Computed values

DFT-r2SCAN predicts that Ag2CuIn2 (C2/m) has a mean atomic volume of 18.8 Å³ per atom.
MACE-MPA-0 (machine-learned potential) gives MnZnCd2In3 (C2/m) a mean atomic volume of 23.1 Å³ per atom.
DFT-r2SCAN predicts that HfTiNbSn (P4mm) has a mean atomic volume of 19.5 Å³ per atom.
PET-OMAD-S (machine-learned potential) predicts that PbCu₂TiS₄ (I222) (at p = 3 GPa) has a mean atomic volume of 18.6 Å³ per atom.
r2SCAN+SOC predicts that Nb4Ta3Mo2 (P-3m1) has a mean atomic volume of 17.4 Å³ per atom.
HSEsol gives Hf₂TiMo₉ (Immm) a mean atomic volume of 15.9 Å³ per atom.
PET-OMat-S (machine-learned potential) gives Fe₈MnNi (P3m1) a mean atomic volume of 10.3 Å³ per atom.
DFT-PBEsol predicts that Cu₁₂Ga₃Ge (Fmm2) (+1% biaxial strain parallel to (100)) has a mean atomic volume of 12.2 Å³ per atom.
DFT-PBEsol predicts that CsBi₄Te₆ (C2/m) (-1% biaxial strain parallel to (100)) has a mean atomic volume of 35.5 Å³ per atom. Measurements on unstrained CsBi4Te6 (C2/m) find a volume of 36.49 Å³/atom (293 K, diffraction).
DFT-PBEsol predicts that Mn₈Ge (I4/mmm) (+0.8% biaxial strain parallel to (001)) has a mean atomic volume of 10.8 Å³ per atom.
DFT-r2SCAN predicts that Co₂Pt (Cmcm) (ferromagnetic alignment) has a mean atomic volume of 12.4 Å³ per atom.
MACE-MPA-0 (machine-learned potential) predicts that TaNb₂Ru₈Co (Cm) (-1% biaxial strain parallel to (001)) has a mean atomic volume of 14.6 Å³ per atom.
Stillinger-Weber (force field) gives Hg₃Zn₄Te₇ (Cm) a mean atomic volume of 30.5 Å³ per atom.
MACE-MPA-0 (machine-learned potential) predicts that ZnSiPBi (Cc) has a mean atomic volume of 24.5 Å³ per atom.
DFT (LDA) gives Sc₂Mn₂Ga₂C (C2/m) (at p = 20 GPa) a mean atomic volume of 12.4 Å³ per atom.
DFT-r2SCAN gives CoNiAl₅ (R3m) a mean atomic volume of 13.7 Å³ per atom.
rev-vdW-DF2 gives Ge₃S₄Te₂ (P3m1) (+1% biaxial strain parallel to (0001)) a mean atomic volume of 22.6 Å³ per atom.
PET-OMat-S (machine-learned potential) predicts that Zr₂CrMnCo₂ (Cmcm) has a mean atomic volume of 14.3 Å³ per atom.
MACE-MPA-0 (machine-learned potential) predicts that Pb₂SnO₄ (I4/mmm) (at p = 12 GPa) has a mean atomic volume of 14.4 Å³ per atom.
DFT-HSE06 gives CdGa₂GeAs₄ (I-42m) a mean atomic volume of 24.1 Å³ per atom.
PET-OMat-S+D3(BJ) (machine-learned potential) gives SnSiN₂ (Ima2) a mean atomic volume of 12.6 Å³ per atom.
r2SCAN+D3(BJ) gives Mg₂N (R-3m) a mean atomic volume of 15.0 Å³ per atom.
rVV10 predicts that C₁₂H₁₆Cl₄N₂O₆Pt (P-1) (at p = 4 GPa) has a mean atomic volume of 9.5 Å³ per atom. When C12H16Cl4N2O6Pt (P-1) at ambient pressure is measured, the volume is 11.36 Å³/atom (173 K, diffraction).
DFT-PBEsol gives TaCo5Zn4 (P4/mmm) a mean atomic volume of 11.9 Å³ per atom.
PET-OMAD-S (machine-learned potential) predicts that CoReS₄ (Cmmm) has a mean atomic volume of 16.1 Å³ per atom.
DFT-PBEsol predicts that AlGeSb (P-3m1) has a mean atomic volume of 27.5 Å³ per atom.
SevenNet-l3i5 (machine-learned potential) predicts that ZrNbC (P-3m1) has a mean atomic volume of 16.1 Å³ per atom.
DFT-r2SCAN gives RhBiSe (P2₁3) a mean atomic volume of 21.3 Å³ per atom.
r2SCAN+D3(BJ) predicts that Kr (Fm-3m) (at p = 4.5 GPa) has a mean atomic volume of 31.6 Å³ per atom.
DFT-r2SCAN predicts that V5ReFe4 (P4/mmm) (remark: doubtful) has a mean atomic volume of 13.0 Å³ per atom.
DFT-r2SCAN gives scheelite-type YVO4 (I41/a) (at 6 GPa) a mean atomic volume of 11.4 Å³ per atom. In the lab, YVO4 (I41/amd) at ambient pressure shows a volume of 13.28 Å³/atom (diffraction).
MS-PBEl predicts that ZrNi₂P₂ (I4/mmm) has a mean atomic volume of 12.9 Å³ per atom.